First-principles data

CdPb3Te4 (space group C2/m, monoclinic)
functional: PET-OMat-S (machine-learned potential)
min. optical phonon freq. at Γ (imag. as negative): 25.96 1/cm

Pt4S4TeSe3, sheet
functional: HSE06@PBE
remark: doubtful
ionisation energy: 6.63 eV

hcp Au (space group P63/mmc)
functional: rSCAN
density of states N(E) averaged over approximately E_F ± 0.2 eV: 0.277 states/eV per atom
average Fermi velocity: 13.98 10⁵ m/s

BiSSbTe2, Sb_Te (q = 0) center (next to 1 Bi and 2 Sb) in a sheet, 20-atom cell
functional: PBEsol
thickness t measured between outermost atomic centres: 6.930 Å
average outward displacement of the defect's nearest neighbors: -0.077 Å
largest displacement of a host atom: 0.175 Å

O2Sn (space group P3_121, trigonal), (0001) surface plane, 10.4 Å film
functional: HSE06+D3(BJ)
calculated band gap: 3.38 eV
observed: bulk O2Sn (rutile, P42/mnm): band gap 3.8 eV (powder, UV-vis-NIR diffuse reflectance)

ordered Sn0.5Ge0.5S2 (space group P2/m, monoclinic)
functional: PET-MAD-S 1.6+D3(BJ) (machine-learned potential)
enthalpy of formation: -0.46 eV/atom

As4Sb (space group C2/m, monoclinic), Si_Sb center, 1 in 6
functional: PBEsol
density of states N(E) averaged over approximately E_F ± 0.4 eV: 0.173 states/eV per atom

GePbSi (space group Cm, monoclinic)
functional: LDA
calculated band gap: 0.00 eV